Computed values

Task: estimate the PBE result for Ga3AlP3As [Cm] ((010) in-plane biaxial strain of -1.5%).
Answer: calculated bandgap 1.37 eV

Task: estimate the PBE result for Na8InHg3Pb4 [P-6m2] (+1.5% biaxial strain in the (0001) plane).
Answer: N(E) within ~0.4 eV of EF 0.316 states/eV per atom, energy difference ΔE with respect to the unstrained lattice 2.614 meV atom⁻¹ and mean biaxial stress (tension positive) 0.854 GPa

Task: estimate the r²SCAN result for YTaAg2Cu8 [R3m].
Answer: N(E) within ~0.4 eV of EF 0.412 states/eV per atom

Task: estimate the Tersoff (force field) result for SiGe [Imm2].
Answer: compression modulus 86 GPa

Q: What does PBEsol give for Zr2InB [P63/mmc]?
A: The N(E) within ~0.2 eV of EF is 0.716 states/eV per atom.

Q: What does PBE give for Hf3ZrSi4S4 [I4mm] ((100) in-plane biaxial strain of -0.8%)?
A: The mean biaxial stress (tension positive) is -2.410 GPa.

Task: estimate the LAK result for HfSnGe2O8 [Cmm2] ((001) in-plane biaxial strain of +2.25%).
Answer: energy difference ΔE with respect to the unstrained lattice 11.34 meV atom⁻¹ and mean biaxial stress (tension positive) 7.389 GPa

Task: estimate the r²SCAN result for Na6PBi [P-6m2] ((0001) in-plane biaxial strain of +2.25%).
Answer: atomic volume 27.8 Å^3/atom

Task: estimate the WC result for beta-Sn3N4.
Answer: atomic volume 17.0 Å^3/atom

Task: estimate the LDA result for MoCrBi4 [C2] (remark: doubtful: it includes the strain energy of another functional's geometry).
Answer: formation energy 0.59 eV/atom

Task: estimate the GFN1-xTB (tight binding) result for HfSi3C4 [P3m1] (at 20 GPa) (remark: doubtful).
Answer: directionally averaged hole effective mass (harmonic mean) 3.597 mₑ

Task: estimate the WC result for MoSiC2 [P63mc].
Answer: calculated bandgap 0.00 eV

Task: estimate the LDA result for TaNbSi2C4 [P3m1] (ordered P3m1 structure with 30% unlike-atom pairs) (remark: doubtful: it includes the strain energy of another functional's geometry).
Answer: total energy with respect to the P3m1 configuration with 40% unlike-atom pairs -48.02 meV atom⁻¹

Q: What does PBE give for ScIn2GaN4 [P3m1] (at 5 GPa) (remark: doubtful)?
A: The ε∞ (isotropic average) is 7.292 and the mean long-wavelength refractive index is 2.700.

Q: What does LDA give for Ta2O5 [I4/mmm]?
A: The calculated smallest direct gap is 1.537 eV.
Measurements on Ta2O5 (Amm2) find a band gap of 4.0 eV (powder, diffuse reflectance).

Q: What does PBE give for MoTaAs3 [C2/m] (-1% uniaxial strain along [100])?
A: The cell parameter a is 13.36 Å, the unit cell dimension b is 3.358 Å, the c is 9.731 Å, the calculated density is 9.129 g/cc, the avg. NN distance rNN is 2.560 Å and the min. Mo–1NN distance is 2.530 Å.